Calculated properties

crystal & space group & case & experiment & method & remark & result \\
\hline
monoclinic Nb$_2$TaV$_2$Al & C2/m & +1.5% [001]/[010] shear strain & - & PET-MAD-S 1.6 (machine-learned potential) & - & strain-induced change in total energy 0.812 meV/atom; shear component of the stress tensor 0.966 GPa \\
cubic ZnTiBr$_6$ & Fm$\bar{3}$m & - & - & TASK & - & conduction-band effective mass 0.38 m_e \\
rhombohedral In$_4$NAs$_2$Sb & R3m & - & - & r2SCAN meta-GGA & - & lattice parameter a 4.192 Å; c lattice constant 41.91 Å; ρ 5.818 g/cm^3; avg. NN distance r$_{NN}$ 2.488 Å; min. Sb–1NN distance 2.747 Å; longest Sb bond length in the first coordination shell 2.837 Å \\
CO$_2$-III & - & uniaxial strain ∥ [100]: -2.4% & - & rev-vdW-DF2 & - & hole conductivity effective mass (directional harmonic mean) 2.794 m_e; strain-induced change in total energy 0.705 meV/atom; tension-positive uniaxial stress -0.339 GPa \\
trigonal MgHgZnS$_3$ & P3m1 & - & - & PET-OMAD-S+D3(BJ) (machine-learned potential) & - & bulk modulus B 67 GPa \\
monoclinic Sr$_4$MgZnSb$_4$ & Cm & biaxial ε$_∥$ = -0.75%, (001) plane & - & GW (G0W0@PBEsol) & - & calculated electronic band gap 1.25 eV \\
orthorhombic Sr$_4$PdAu$_3$ & Pmm2 & +1.5% [001] uniaxial strain, lateral dimensions fixed & - & GGA-PBEsol & doubtful & DOS within ~0.2 eV of E$_F$ 0.480 states/eV per atom \\
tetragonal AgCuCdSiS$_4$ & I$\bar{4}$ & - & - & GW (G0W0@HSE06) & - & calculated electronic band gap 2.12 eV \\
cubic SrVO$_3$ & - & +2.25% [110]/[001] shear strain & - & DFT-LDA & doubtful: the k-mesh, or the interpolation on it, may be too coarse & spin polarisation of the electronic states near the Fermi level 10.32 %; maximum local spin moment 0.279 μB \\
monoclinic Mo$_3$WO$_{12}$ & Cm & - & - & LC-ωPBE & - & calculated direct band gap 8.316 eV; median photon energy of the optical transitions 13.47 eV \\
chalcopyrite CuInS$_2$ & - & at a pressure of 4.5 GPa & CuInS2 (I-42d) at ambient pressure: volume 21.20 Å³/atom (diffraction) & GGA-PBEsol & - & average volume per atom 19.8 Å³/atom \\
hexagonal Zr$_6$PdSe$_2$ & P$\bar{6}$2m & - & - & DFT-LDA & - & DOS within ~0.2 eV of E$_F$ 0.608 states/eV per atom \\
cubic WS$_3$ & Pm$\bar{3}$m & uniaxial strain ∥ [111]: -0.5% & - & rSCAN & doubtful: the k-mesh, or the interpolation on it, may be too coarse & strain-induced change in total energy 0.149 meV/atom; tension-positive uniaxial stress -0.378 GPa \\
PbCu3O2Se2 & Fmm2 & - & - & GGA-PBEsol & - & formation enthalpy -0.36 eV/atom \\
CdSnP2 & P-4m2 & - & - & BLYP & - & average volume per atom 28.1 Å³/atom \\
trigonal ScTiPbN & P$\bar{3}$m1 & keeping the ScTiSnN lattice & - & PET-MAD-S 1.6 (machine-learned potential) & - & single-crystal elastic constant C44 77.32 GPa; Poisson's ratio (Voigt–Reuss–Hill average) 0.246; longitudinal sound velocity v$_l$ (polycrystalline) 5.305 km/s; aggregate shear-wave velocity V$_S$ 3.080 km/s; Debye temperature derived from elastic moduli 407.9 K \\
trigonal ZnMoN$_2$ & P$\bar{3}$m1 & - & - & DFT-LDA & doubtful: it includes the strain energy of another functional's geometry & formation enthalpy -0.33 eV/atom \\
W2NbGe2 & P4/mbm & on the lattice of Hf2NbGe2 & - & HSE06 hybrid DFT & - & calculated electronic band gap 0.00 eV \\
tetragonal MgCuZn$_2$Se$_4$ & I$\bar{4}$2m & +2% [100] uniaxial strain, lateral dimensions fixed & - & r2SCAN meta-GGA & - & avg. NN distance r$_{NN}$ 2.447 Å; min. Cu–1NN distance 2.412 Å; longest Cu bond length in the first coordination shell 2.412 Å \\
orthorhombic Ag2HgGeO4 & Aem2, orthorhombic & - & - & HSE06 hybrid DFT & - & calculated electronic band gap 0.58 eV \\
trigonal Hg$_2$ZnSeTe$_2$ & P3m1 & at a pressure of 2 GPa & - & vdW-DF & - & average volume per atom 32.8 Å³/atom \\
monoclinic Zn$_4$Sn$_3$SiP$_8$ & C2 & biaxial ε$_∥$ = -1.2%, (001) plane & - & vdW-DF3-opt2 & - & calculated direct band gap 1.143 eV \\
Ni3Pd & I4/mmm & - & - & PBEsol+DMFT & - & largest paramagnetic-state d-shell local moment at long times 0.440 μB; maximum short-time (τ = 0) d-shell moment 1.044 μB; quasiparticle mass enhancement factor m*/m$_b$ 2.613 \\
trigonal Be$_3$Hg$_2$Zn$_3$S$_8$ & P3m1 & - & - & PET-OMat-S (machine-learned potential) & - & average volume per atom 19.4 Å³/atom \\
monoclinic ReSnTeS$_2$Se & Cm & - & - & r2SCAN+rVV10 & - & formation enthalpy -0.34 eV/atom \\
tetragonal Cs$_2$PtF$_5$ & P4/mmm & - & - & mTASK & doubtful: the k-mesh, or the interpolation on it, may be too coarse & reflectance at 589 nm 71.75 %; index of refraction n for 589 nm light 0.108; extinction coefficient k at 589 nm 0.547 \\
tetragonal BeZnSn$_2$As$_4$ & I$\bar{4}$2m & - & - & HSE06 hybrid DFT & - & calculated electronic band gap 0.82 eV \\
trigonal Ca$_3$SeTe$_2$ & P$\bar{3}$m1 & keeping the Ca$_3$STe$_2$ lattice & - & GGA-PBEsol & - & single-crystal elastic constant C13 37.07 GPa; single-crystal elastic constant C33 80.09 GPa; single-crystal elastic constant C44 41.32 GPa; Poisson's ratio (Voigt–Reuss–Hill average) 0.252; longitudinal sound velocity v$_l$ (polycrystalline) 4.526 km/s; aggregate shear-wave velocity V$_S$ 2.608 km/s \\
orthorhombic HfZrTi$_2$As$_2$ & Cmcm & - & - & vdW-DF-cx & doubtful: it includes the strain energy of another functional's geometry & ΔE relative to the I4mm configuration 0.116 meV/atom \\
SiP2O6F2 & P-3 & -1.5% biaxial strain in the (0001) plane & - & rev-vdW-DF2 & - & average volume per atom 11.4 Å³/atom \\
rhombohedral Ga$_2$B$_2$N$_3$P & R3m & - & - & rev-vdW-DF2 & - & average volume per atom 10.3 Å³/atom \\
tetragonal Cs$_2$TaOI$_5$ & I4mm & - & - & GW (G0W0@HSE06) & - & calculated electronic band gap 3.34 eV \\